Computed values

Rb2NbF4 (Fmmm) was studied in r2SCAN+D3(BJ) (remark: doubtful: it includes the strain energy of another functional's geometry), where its formation enthalpy equals -2.5 eV atom⁻¹. Within SevenNet-l3i5 (machine-learned potential), CaSnTe2 (P4/mmm) is found to have a volume of 33 Å³/atom. Within DFT-HSE06, Sc3Ag2Zn (P4/mmm) is found to have a formation enthalpy of -0.3 eV atom⁻¹. ZrSi4C2Ge3 (Imm2) was studied in MACE-MPA-0 (machine-learned potential) (remark: without LO-TO splitting), where its highest Γ-point phonon frequency equals 543 1/cm. NaLi2AsBr6 (R-3) was studied in DFT-PBEsol, where its Debye temperature (elastic) equals 171.5 K. Within DFT-PBEsol, GaAlBN3 (Imm2) is found to have a static εr of 12. Within DFT-PBEsol, NbPtZn (P-6m2) is found to have a lowest ω_opt(Γ) (< 0 if imaginary) of 88.47 1/cm, a phonon contribution to the basal-plane electrical resistivity at 300 K of 24.90 uOhm cm, a ρc (phonon-limited, 300 K) of 8.857 uOhm cm, an electron-phonon interaction constant lambda of 0.353 and an electronic mean free path ℓ at 300 K of 7.640 nm. Within DFT-r2SCAN, Zr2VC2N (I4/mmm) is found to have a volume of 12 Å³/atom. Measurements on ScVO4 (I41/amd) at ambient pressure find an optical gap of 3.49 eV (77 K, lowest band of the luminescence excitation spectrum). Within HISS, zircon ScVO4 (at 6 gigapascals) is found to have a calculated smallest direct gap of 5.106 eV. InGa2NAs2 (Cm) was studied in PET-OMAD-S (machine-learned potential), where its Debye temperature (elastic) equals 318.6 K. Within DFT (LDA), Cs3RbI4 (Cmmm) (on the lattice of Cs3RbBr4) is found to have a calculated E_gap of 4.0 eV. Nb4TiN5 (Amm2) was studied in SCAN+rVV10 (remark: doubtful: it includes the strain energy of another functional's geometry), where its formation enthalpy equals -1.5 eV atom⁻¹. Within PBEsol+D3(BJ), B5P2AsBi2 (C2) is found to have a volume of 15 Å³/atom. Within DFT (LDA), SnGe5Si2 (Cmm2) (+3% biaxial strain in the (001) plane) is found to have a volume of 24 Å³/atom. Within HSE06+D3(BJ), Pt3TeS2Se3 (P3m1) (remark: doubtful: it relaxed to a cell whose proportions differ from the given one's by over 8%) is found to have a volume of 19 Å³/atom. As measured, MgB2 (P6/mmm) has a formation enthalpy of -13.3 kcal/mol, or -0.192 eV/atom (298 K). AlB2-type MgB2 was studied in MACE-MPA-0 (machine-learned potential), where its formation enthalpy equals -0.1 eV atom⁻¹. TaIr (Cmmm) was studied in DFT-PBEsol (remark: without LO-TO splitting), where its highest Γ-point phonon frequency equals 187 1/cm. FeCo4Mn (P6/mmm) (uniaxial [0001] strain of +2.4%) was studied in DFT-PBEsol (remark: doubtful), where its unit-cell edge length a equals 3.893 Å, its c equals 4.958 Å, its volumetric mass density equals 8.841 g/cm^3, its average distance from each atom to its closest neighbor equals 2.325 Å, its shortest center-to-vertex distance in the Mn coordination polyhedron equals 2.479 Å and its distance from Mn to its farthest first-shell neighbor equals 2.582 Å. Within rev-vdW-DF2, NbW3 (Immm) (at 2 gigapascals) is found to have a near-Fermi-level density of states (DOS, window half-width ≈ 0.2 eV) of 0.394 states/eV per atom and a mean Fermi velocity ⟨vF⟩ of 7.824 10⁵ m/s. Within WC, ThSiSe (I4/mmm) (+1.5% shear strain between [110] and [001]) is found to have a near-Fermi-level density of states (DOS, window half-width ≈ 0.2 eV) of 0.169 states/eV per atom. Zr3IrZnNiAl3 (P-6) was studied in SOGGA, where its formation enthalpy equals -0.7 eV atom⁻¹. Within PET-OMat-S (machine-learned potential), Rb2PdCd2Cl8 (C2/m) is found to have a largest normal-mode wavenumber at the simulation cell's Brillouin-zone center of 320.4 1/cm. Within DFT-PBEsol, CaAlYZn (P4mm) (remark: without LO-TO splitting) is found to have a highest Γ-point phonon frequency of 225 1/cm. Within DFT-r2SCAN, Cr3Si (Fm-3m) (uniaxial [001] strain of -0.8%) (remark: doubtful) is found to have a near-Fermi-level density of states (DOS, window half-width ≈ 0.2 eV) of 0.632 states/eV per atom, a mean Fermi velocity ⟨vF⟩ of 2.530 10⁵ m/s, a spin polarization ratio near the Fermi energy of -99.98 %, a largest local magnetic moment (spin contribution) of 2.043 μ_B, an energy relative to the unstrained structure of 0.410 meV atom⁻¹ and an axial stress under uniaxial loading (tensile positive) of -1.512 GPa.